According to HSE06@PBE, Sr2PtTeO6 in C2/m has a calculated lowest direct band-gap energy E_dir of 4.034 eV. According to HSE, Ba2O6ScTa in P4/mmm has a calculated lowest direct band-gap energy E_dir of 2.531 eV. When Ba2O6ScTa (Fm-3m) is measured, the band gap is 4.66 eV (powder, diffuse reflectance).